formula & space group & case & functional & remark & result & measured \\
\hline
TiS₂ & - & sheet, cell parameters taken from TiSe₂ & DFT-HSE06 & - & calculated energy gap 1.21 eV & - \\
Sr2TiRuO6 & I4/m & +1.6% biaxial strain in the (001) plane, other dimensions held & AM05 & - & net magnetic moment μ 0.19 μ_B/atom & - \\
LaBiAl₂O₆ & Fm-3m, No. 225 & - & DFT-PBEsol & - & ΔEf -2.80 eV per atom & - \\
In₄P₃As & Amm2, No. 38 & [001] axis strained uniaxially by -2% & HSE06@PBE & - & calculated direct gap Eg,dir 0.992 eV & - \\
Ag₃IBr₂ & P-3m1, No. 164 & - & DFT-r2SCAN & - & ΔEf -0.49 eV per atom & - \\
Ni₃Au₂Ag₃Sn₄ & P2/m, No. 10 & - & SevenNet-0 (machine-learned potential) & - & volume 18.0 Å³/atom & - \\
IrCuAl₂ & P4/mmm, No. 123 & - & DFT-PBE & - & ΔEf -0.56 eV per atom & - \\
AuTlMn₃O₈ & Cm, No. 8 & - & vdW-DF-cx & - & ΔEf -1.45 eV per atom & - \\
Th₂Sn₃Bi₃ & R-3m, No. 166 & [0001] axis strained uniaxially by +1.5% & DFT-PBEsol & - & volume 27.7 Å³/atom & - \\
Cu₃CSe & Pmmm, No. 47 & - & DFT-PBE & - & ΔEf 0.53 eV per atom & - \\
SrNbO₂Se & P4/mmm, No. 123 & - & MACE-MPA-0 (machine-learned potential) & - & arithmetic mean of the Voigt and Reuss shear moduli 41.26 GPa; Young's modulus (Voigt–Reuss–Hill average) 108.8 GPa; elastic tensor component C11 251.2 GPa; elastic tensor component C12 103.3 GPa; elastic tensor component C13 32.65 GPa; elastic tensor component C33 133.5 GPa & - \\
SrCu2As2 & I4/mmm & - & DFT-PBEsol & - & ρ 6.546 g/cm3; mean nearest-neighbour (NN) spacing 2.608 Å; a-axis lattice constant 4.142 Å; unit-cell parameter c 10.78 Å; avg. NN distance at the Cu site (4 neighbors) 2.450 Å & a = 4.272, c = 10.2 Å (ThCr2Si2-type tetragonal, 300 K, powder XRD) \\
tetragonal HfO₂ & - & [100] axis strained uniaxially by +3% & DFT (LDA) & without LO-TO splitting & top zone-centre optical mode 681 cm^-1 & unstrained HfO2 (monoclinic, P21/c): highest zone-centre phonon = 774 cm⁻¹ (highest Raman-active mode, Raman spectroscopy) \\
Ca₂IrNiO₆ & P2₁/c, No. 14 & - & PBE+U & - & a-axis lattice constant 5.396 Å; unit cell dimension b 5.619 Å; unit-cell parameter c 9.408 Å; conventional-cell β 124.8 degrees & - \\
AuIn2 & C2/m & on the lattice of CuIn2 & DFT-PBEsol & - & mean nearest-neighbour (NN) spacing 2.757 Å; avg. NN distance at the Au site (6 neighbors) 2.764 Å & - \\
Ti2SiGe & Pmmm & - & PET-MAD-S 1.6 (machine-learned potential) & - & bulk modulus B 125 GPa & - \\
CaMnO3 & Pnma & spins ferromagnetic & DFT (LDA) & - & maximum local spin moment 2.476 μ_B & CaMnO3 (Pnma): ordered moment = 2.6 μB (for Mn) \\
B2NP & P3m1 & +3% uniaxial strain along [0001] & DFT-PBEsol & - & a-axis lattice constant 2.866 Å; unit-cell parameter c 4.998 Å; ρ 3.111 g/cm3; mean nearest-neighbour (NN) spacing 1.707 Å; minimum first-shell coordination distance d_min of P 1.852 Å; longest P bond length in the first coordination shell 2.040 Å & - \\
RbAgBrI & R3m & - & DFT-PBE & - & hole eff. mass (directional harmonic avg.) 0.885 m_0 & - \\
K₄CdP₂ & R-3m, No. 166 & [0001] axis strained uniaxially by +3% & DFT (LDA) & - & avg. transverse strain εT -0.576 % & - \\
B3 ZnO & - & shear strain of +5.4% between the [001] and [110] directions & Tersoff (force field) & - & min. optical phonon freq. at Γ (imag. as negative) 628.6 cm^-1 & - \\
SnGeSe₄ & - & sheet & DFT (LDA) & - & calculated energy gap 0.19 eV & - \\
WTe₂ & - & sheet, εyy = +3%, other strain components zero, y in-plane and ⊥ shortest lattice vector & DFT-PBEsol & - & mean nearest-neighbour (NN) spacing 2.731 Å; distance between the outermost atomic planes 4.117 Å; minimum first-shell coordination distance d_min of W 2.687 Å; longest W bond length in the first coordination shell 2.874 Å & - \\
Cs₄RuPtF₁₂ & P-3m1, No. 164 & - & SevenNet-l3i5 (machine-learned potential) & - & arithmetic mean of the Voigt and Reuss shear moduli 6.29 GPa; Young's modulus (Voigt–Reuss–Hill average) 16.80 GPa; elastic tensor component C11 35.71 GPa; elastic tensor component C12 15.51 GPa; elastic tensor component C13 10.15 GPa; elastic tensor component C33 19.30 GPa & - \\